Computed values

HSE06 predicts that LiNbO3-type NiO₃Ti (remark: not the ground state) has a largest on-site spin moment of 1.704 μB. When NiO3Ti (trigonal, R-3) is measured, the ordered moment is 2.2 μB (for Ni, 4.2 K).

MN15 gives C₁₄H₁₆Cu₂N₈S₄ (#2) (external pressure of 0.5 GPa) a largest on-site spin moment of 0.498 μB.

HSE06 gives Cu₂FeS₄Si (#31) (↑↑↓↓ spin order) a largest on-site spin moment of 3.444 μB. As measured, Cu2FeS4Si (Pmn21) has an ordered moment of 2.9 μB (for Fe, 2 K, neutron powder diffraction).

PBEsol predicts that F₅MgV (#15) (with the lattice vectors of MgInF₅) has a largest on-site spin moment of 1.877 μB.

rSCAN predicts that Cu₂MnS₃SeSi (#8) (external pressure of 5 GPa) has a largest on-site spin moment of 4.315 μB.

PBEsol+SOC gives FeRbSe₂ (#15) a largest on-site spin moment of 2.738 μB and a largest magnitude of the atomic orbital moment μ_L of 0.070 μB. Experimentally, it has an ordered moment of 2.66 μB (powder, for Fe, neutron diffraction).

LDA predicts that S₈TiVZr₂ (#164) (external pressure of 4 GPa) has a largest on-site spin moment of 0.957 μB.

LDA gives F₆MnNa₂ (#162) (spins antiparallel between neighbouring (11-20) planes) a largest on-site spin moment of 2.817 μB.

PBEsol predicts that NiO (Fm-3m) (spins alternating (111) planes) has a largest on-site spin moment of 1.289 μB and a total energy relative to the FM-initialised calculation of -262.1 meV per Ni atom. As measured, NiO (Fm-3m) has an ordered moment of 1.77 μB (for Ni).

r²SCAN gives CuO₇S₂ (#2) (with the lattice vectors of CdS₂O₇) a largest on-site spin moment of 0.743 μB.

PBEsol predicts that KNdSe₂ (#166) (remark: not the ground state) has a largest on-site spin moment of 3.070 μB.

HISS gives Br₂Cl₄KMoRb (#5) (uniaxial [001] strain of +2.4%) a largest on-site spin moment of 1.569 μB.

HISS predicts that MnAl2GeO6 (R3) has a largest on-site spin moment of 4.332 μB.

LDA predicts that Co₂Ir₂Ru (#164) (FM configuration) has a largest on-site spin moment of 1.650 μB.

r2SCAN+D4 predicts that O (#136) (external pressure of 2 GPa) has a largest on-site spin moment of 0.829 μB and a 50th-percentile optical transition energy of 15.30 eV.

HSE06 gives Cr₄Se₈Zr (#164) (under biaxial strain of +2.25% in the (0001) plane) a largest on-site spin moment of 3.101 μB.

r²SCAN gives AuCoNa₂O₄ (#6) ((100)-plane biaxial strain: +2%, cell clamped out of plane) a largest on-site spin moment of 1.684 μB.

PBEsol+U gives Li₃O₄U (#139) a largest on-site spin moment of 1.129 μB.

HSE06 gives CaCl₅Mn (#15) a largest on-site spin moment of 3.848 μB.

r2SCAN+D3(BJ) gives CoMnO₄ (#4) a largest on-site spin moment of 2.671 μB.

LDA gives Cl₆GeMn₂ (#162) a largest on-site spin moment of 4.246 μB, a magnetocrystalline anisotropy energy E_MCA (positive favors an easy axis) of 0.007 meV/atom, a MCA energy density (+ easy axis, − easy plane) of 0.051 MJ/m³ and an orbital moment m_orb of the most strongly magnetic element of 0.008 μB.

r2SCAN+SOC gives BaFeO₆Te (#149) a largest on-site spin moment of 1.807 μB and a largest magnitude of the atomic orbital moment μ_L of 0.008 μB.

r²SCAN predicts that Cr₃CsK₂Te₆ (#12) (spins antiparallel between neighbouring (100) planes) has a largest on-site spin moment of 3.273 μB and a ΔE vs. ferromagnetic start of 83.97 meV per Cr atom.

PBEsol gives Cl₆LiNa₂Ti (#164) a largest on-site spin moment of 0.820 μB.

PBEsol predicts that AgTlCoCl4 (I-4) (spins 120° spiral) has a largest on-site spin moment of 2.373 μB and an energy relative to the state initialized with parallel spins of 2.433 meV per Co atom.

HSE06 gives Mo₃Ni₂O₈ (#186) (remark: doubtful: a label or description may not fit the structure that was computed) a largest on-site spin moment of 1.723 μB. In the lab, it shows an ordered moment of 1.47 μB (hexagonal, polar honeycomb M2Mo3O8 type, single crystal, for Ni, 2 K, single-crystal neutron diffraction).

revTPSS predicts that MnSe (#194) has a largest on-site spin moment of 4.074 μB.

AM05 predicts that K2NiF4 (I4/mmm) (remark: not the ground state) has a largest on-site spin moment of 1.670 μB. As measured, it has an ordered moment of 2 μB (K2NiF4 type, for Ni).

GAM gives MnPd5Bi (P4/mmm) (spins parallel) a largest on-site spin moment of 4.266 μB.

rVV10 gives MnS₃Se₃Sn₂ (#8) ((001)-plane biaxial strain: +1.5%, cell clamped out of plane) a largest on-site spin moment of 3.014 μB, a strain energy of 3.070 meV/atom and a mean in-plane normal stress in the tension-positive convention of 1.328 GPa.

PBEsol gives IrNi₅ (#12) a largest on-site spin moment of 0.704 μB.

r²SCAN predicts that spinel GeNi₂O₄ (uniaxial [110] strain of +1.5%) has a largest on-site spin moment of 1.660 μB, a strain energy of 1.492 meV/atom and a stress along the uniaxial loading direction (positive for tension) of 3.460 GPa. Measurements on unstrained GeNi2O4 (cubic, Fd-3m) find an ordered moment of 2.2 μB (for Ni, 4.2 K).